compound & space group & case & expt. & theory & remark & result \\
\hline
BaLaGaO₄ & P2₁2₁2₁, orthorhombic & - & - & HSE06@PBE & - & calculated widest gap near the Fermi level 5.520 eV; calculated gap between filled and empty levels 5.520 eV \\
HfSnTe₃S & Pm, monoclinic & neutral S on the Sn site (S_Sn), 24-atom cell, from the pure elements & - & r2SCAN+D3(BJ) & - & formation energy 1.4 eV \\
SnGeSb₂Te₃Se₂ & Cm, monoclinic & - & - & PBE & - & energy of mixing from SnGeSb2Te5 and SnGeSb2Se5 in the Cm structure 6.494 meV/atom \\
AgLiTcCl6 & R3 & Zn substituting for Li, 1 in 4 & - & PBEsol & doubtful & density of states within about 0.4 eV of the Fermi level 0.805 states/eV per atom \\
HfTiSi₄ & P1̄, triclinic & neutral interstitial O atom (Oᵢ), 36-atom cell & - & PBEsol & - & density of states within about 0.4 eV of the Fermi level 0.294 states/eV per atom \\
BeZnO₂ & P3m1, trigonal & - & - & PBE0 & - & calculated widest gap near the Fermi level 3.429 eV; calculated gap between filled and empty levels 3.429 eV \\
TiAl₄ & C2/m, monoclinic & (100) slab, 3.6 Å film & - & PBE & - & mean distance to the nearest neighbour 2.783 Å; distance between the film's outermost nuclei 2.501 Å; shortest distance between two atoms 2.773 Å \\
AlN & F4̄3m, cubic & - & AlN (P63mc): volume 10.43 Å³/atom (diffraction) & MEAM (force field) & - & volume 10 Å³/atom \\